Formula; Space group; Case; Theory; Remark; Result; observed
La6HfO12; R-3; (21-31) surface; r²SCAN; -; workfunction 5.4 eV; -
HoFe2B2; I4/mmm; -; r2SCAN+DMFT at 600 K with a fixed double counting; 4f levels left out; "T_vis of a 10 nm metal film from DMFT 22 %; PM-phase bandgap E_g in the DMFT calculation of optical spectra 0.0 eV; DMFT optical spectral weight below 0.5 eV relative to band theory 75 %; absorption coefficient at a wavelength of 5000 nm from dynamical mean-field theory 31.9 per μm; DMFT-calculated reflectivity R at λ = 5000 nm 88 %; α_sol (flat surface, DMFT) 43.9 %"; -
In6S7; P21/m; -; r2SCAN+rVV10; -; computed E_g 0.3 eV; band gap 0.93 eV (optical band-edge spectroscopy)
Fe7Ge(112) surface; I4/mmm; -; r²SCAN; -; specific surface energy 2.1 J m⁻²; -
Sc5P3; P63/mcm; wavelength: 520, thickness: 10; r2SCAN+rVV10; -; "b* color value (+ yellow, − blue) 2; C* (CIE L*C*h) 8; solar absorptivity of a planar surface 53 %; light transmittance τ_v of a layer of thickness 10 nm under daylight illumination 44 %; width of the energy window where the principal components of Re ε differ in sign 0.00 eV; polarization contrast in reflectance at 520 nm 2 points"; -
NaCrW2O8; P2/c; -; Meep, on r2SCAN+U with the gap of HSE06; -; "wire-grid PER at 248 nm 10.7 dB; WGP transmittance at 248 nm 67 %"; -
Fe2Pt3Al; Cmmm; -; r²SCAN; -; average volume per atom 14 Å³/atom; -
Sc2N; Fd-3m; spin-orbit: if heavy; r²SCAN; -; r2SCAN resistivity of a square wire of width 8 nm at 300 K, including any spin-orbit correction 52.5 micro-ohm cm; -
Tl2Se (thallium(I) selenide); P-3m1; (0001) slab; r²SCAN; -; VBM depth below vacuum 3.5 eV; -
MgHgO2; R-3m; -; r2SCANh; -; average volume per atom 13 Å³/atom; -
Pd3Ge4(10-17) surface; R-3m; -; r2SCAN+rVV10; -; specific surface energy 1.1 J m⁻²; -
CuZn2InSe4; I-42m; -; r2SCAN+rVV10; -; lattice contribution to the thermal conductivity at 300 K, maximized over direction (Boltzmann equation, r2SCAN functional) 8.79 W/m·K; -
LaCo3Ga2; P6/mmm; -; r²SCAN; -; "crystal density 8.11 g/cm³; energy above the convex hull of competing phases 158 meV/atom; cohesion energy 4.22 eV atom⁻¹; total DOS at the Fermi energy 0.71 per eV per atom"; -
Nb3B2; P4/mbm; -; r2SCAN, for the best-conducting or the mean polarisation; above a zero of ε1 at 1.53 eV that is too damped to count; energy ħω_pl of the lowest plasma resonance (highest-conductivity or mean polarisation) 22.63 eV; -
NaCe4S5; I4/m; temperature: 300; Boltzmann equation in PBEsol; relaxed again to a volume 9% smaller than its try's; "phonon ⟨Γ/ω⟩ at 300 K (PBEsol, BTE) 0.92 %; fraction of lattice thermal conductivity due to wave-like tunneling at 300 K from the Boltzmann transport equation with PBEsol 0.18 %"; -
Zr3PbO; Cmcm; -; r²SCAN; -; average volume per atom 19 Å³/atom; -
CrB-type ScGa(010) surface; -; -; r²SCAN; -; specific surface energy 1.0 J m⁻²; -
AgInS2 (silver indium sulfide); Pna2_1; (100) slab; r²SCAN; -; specific surface energy 0.4 J m⁻²; -
pyrochlore bismuth stannate; -; -; r²SCAN; -; "crystal density 8.50 g/cm³; energy above the convex hull of competing phases 22 meV/atom; cohesion energy 4.43 eV atom⁻¹"; -
TaGa; Cmmm; -; r²SCAN; -; formation energy from the elements -0.2 eV atom⁻¹; -
Fe7Pt(321) surface; Im-3m; -; r²SCAN; -; specific surface energy 2.5 J m⁻²; -
GaSn2Sb; I-42d; -; Boltzmann equation in r2SCAN+rVV10; -; "wave-like tunneling fraction of the lattice thermal conductivity at 300 K from the Boltzmann transport equation with r2SCAN 1.23 %; average phonon broadening relative to mode frequency at 300 K from the BTE with the r2SCAN functional 0.91 %"; -
AuSi; P6_3/mmc; -; r2SCAN, from the Fermi surface; -; ⟨ω_p⟩ 7.43 eV; -
Zn5TeSe4; P3m1; -; r2SCAN+rVV10; -; "crystal density 5.43 g/cm³; energy above the convex hull of competing phases 24 meV/atom; cohesion energy 2.92 eV atom⁻¹"; -